compound & space group & system & method & remark & result & experiment \\
\hline
LiHf$_{2}$N$_{3}$ & P$\bar{3}$m1 & - & PBEsol & - & hole mass (harmonic mean over directions) 0.746 m_e; shear modulus (Hill average) 91.50 GPa; Young's modulus (Hill average) 227.3 GPa; elastic constant C11 427.6 GPa; elastic constant C12 110.2 GPa & - \\
SrAg$_{2}$S$_{2}$ & I4/mmm & - & HSE06 & - & theoretical smallest direct gap 1.692 eV & - \\
Rb$_{2}$KPdCl$_{5}$F & Cm & - & PBEsol & - & formation energy -1.5 eV per atom & - \\
Ir$_{6}$Zn$_{3}$ZrAl$_{2}$ & Immm & -0.75% equibiaxial strain in (100) & r²SCAN & - & longest distance from Zr to its first shell of neighbours 3.033 Å; strain normal to the (100) plane 0.605 % & - \\
NaCl-type indium monoselenide & - & uniaxially strained by +2% along [001] & HSE06 & - & density of states within about 0.2 eV of the Fermi level 0.404 states/eV per atom; mean Fermi velocity 9.754 10⁵ m/s; energy relative to the unstrained cell 1.196 meV/atom; uniaxial stress, positive in tension 0.569 GPa & - \\
antimonselite (antimony triselenide) & - & biaxially strained by -3% in the (010) plane, cell otherwise fixed & evGW0@r²SCAN & - & theoretical band gap 1.3 eV & unstrained Sb2Se3 (orthorhombic, Pnma): band gap 1.2 eV \\
AgIr$_{2}$Sn$_{2}$ & P$\bar{3}$m1 & - & vdW-DF-cx & - & formation energy -0.1 eV per atom & - \\
Li$_{2}$AgAuZrS$_{4}$ & I222 & - & TM & - & hole mass (harmonic mean over directions) 0.796 m_e & - \\
indium(I) selenide (In$_{2}$Se) & C2/m & same cell size and shape as In$_{2}$Te & PBEsol & - & mean distance to the nearest neighbour 2.858 Å; mean distance from the Se site to its 5 nearest neighbours 2.936 Å & - \\
double perovskite Ba$_{2}$LuBiO$_{6}$ & - & - & PBEsol & - & volume 15 Å³ per atom & - \\
rock-salt GaTe & Fm-3m & -3% uniaxial strain along [111], other dimensions held & rMS-RPBEl & - & density of states within about 0.2 eV of the Fermi level 0.379 states/eV per atom; mean Fermi velocity 11.97 10⁵ m/s; energy relative to the unstrained cell 3.696 meV/atom; uniaxial stress, positive in tension -2.041 GPa & - \\
Mg$_{2}$ScWO$_{6}$ & C2/m & - & r²SCAN & - & volume 11 Å³ per atom & - \\
molybdenum phosphide (MoP) & P$\bar{6}$m2 & +0.5% equibiaxial strain in (0001) & r²SCAN & - & lattice constant a 3.252 Å; lattice constant c 3.171 Å; density 7.257 g/cm³; mean distance to the nearest neighbour 2.457 Å; shortest distance from P to its first shell of neighbours 2.457 Å; longest distance from P to its first shell of neighbours 2.457 Å & unstrained MoP (WC type, P-6m2): a = 3.23, c = 3.2 Å; unstrained MoP (hexagonal, P-6m2): density 7.34 g/cm³ (298 K) \\
CuSnBi & P6$_{3}$mc & - & LAK & doubtful: it relaxed to a cell whose proportions differ from the given one's by over 8% & volume 29 Å³ per atom & - \\
Li$_{2}$CsCl$_{3}$ & Immm & - & PET-MAD-S 1.6 (machine-learned potential) & - & formation energy -2.2 eV per atom & - \\
Rb$_{2}$PdF$_{2}$I$_{2}$ & Pmm2 & - & GW (G₀W₀@PBEsol) & - & theoretical smallest direct gap 2.905 eV & - \\
GaAl2PAs2 & I-4m2 & -2% uniaxial strain along [001] & PBEsol & - & lowest optical phonon at the zone centre (negative if imaginary) 79.66 cm⁻¹; mean lattice thermal conductivity at 300 K 28.23 W/(m K); lattice thermal conductivity across the c axis at 300 K 31.70 W/(m K); mean lattice thermal conductivity at 300 K with a single isotope of each element 28.60 W/(m K) & - \\
2H-copper gallium oxide & P6$_{3}$/mmc & - & r²SCAN+D3(BJ)-ATM & - & formation energy -1.5 eV per atom & - \\
Hf$_{2}$PtSe$_{4}$Te$_{2}$ & Cm & - & PET-MAD-S 1.6+D3(BJ) (machine-learned potential) & - & shear modulus (Hill average) 20.32 GPa; Young's modulus (Hill average) 50.55 GPa; Poisson's ratio (Hill average) 0.244 & - \\
CdYZn$_{4}$ & P6/mmm & - & HISS & without LO-TO splitting & highest zone-center phonon frequency 200 cm⁻¹ & - \\
RbLiZnF$_{6}$ & P312 & same cell size and shape as RbLiHgF$_{6}$ & PET-MAD-S 1.6 (machine-learned potential) & without LO-TO splitting & highest zone-center phonon frequency 461 cm⁻¹ & - \\
Al$_{3}$NP$_{2}$ & P$\bar{4}$m2 & uniaxially strained by +3% along [001] & PBEsol & - & lowest optical phonon at the zone centre (negative if imaginary) 91.51 cm⁻¹; mean lattice thermal conductivity at 300 K 26.86 W/(m K); lattice thermal conductivity across the c axis at 300 K 31.38 W/(m K); lattice thermal conductivity along the c axis at 300 K 17.84 W/(m K); mean lattice thermal conductivity at 300 K with a single isotope of each element 26.86 W/(m K) & - \\
BeCdZn$_{2}$Se$_{4}$ & R3m & - & r²SCAN+D3(BJ)-ATM+SOC & - & volume 22 Å³ per atom & - \\
Ra2AuInO4 & P4/mmm & - & HSE06 & - & theoretical smallest direct gap 2.958 eV & - \\
ZrGa$_{7}$ & Fm$\bar{3}$m & - & LDA & doubtful & density of states within about 0.2 eV of the Fermi level 0.485 states/eV per atom & - \\
ordered ZnS$_{0.5}$Te$_{0.5}$ & R3m & +3.6% [0001]/[1$\bar{1}$00] shear strain & HSE06 & - & theoretical smallest direct gap 1.234 eV; energy relative to the unstrained cell 2.420 meV/atom; shear stress 0.892 GPa & - \\
ScInBiO$_{2}$ & I4mm & -1.2% equibiaxial strain in (001) & revTPSS & - & theoretical band gap 0.0 eV & - \\
Ti$_{2}$Sn$_{3}$S$_{4}$Se$_{6}$ & P3m1 & same cell size and shape as Hf$_{2}$Sn$_{3}$S$_{4}$Se$_{6}$ & r²SCAN+D3(BJ) & doubtful: the gap is so narrow that the bands may be crossed or inverted & theoretical band gap 0.1 eV & - \\
wurtzite zinc(II) oxide & - & uniaxially strained by +1% along [11$\bar{2}$0] & Tersoff (force field) & - & volume 12 Å³ per atom & unstrained ZnO (P63mc): volume 11.90 Å³/atom (298 K, diffraction) \\
AlCu & P6/mmm & uniaxially strained by -1.2% along [1$\bar{1}$00] & HSE06 & - & theoretical band gap 0.0 eV & unstrained AlCu (C2/m): band gap 0 eV (metallic, no gap) \\
Sc2RuFe & P4/mmm & - & r²SCAN & doubtful & bulk modulus 105 GPa & - \\
Cs$_{2}$NaTaTe$_{3}$Se & Cm & - & MN12-SX & - & theoretical band gap 2.1 eV & - \\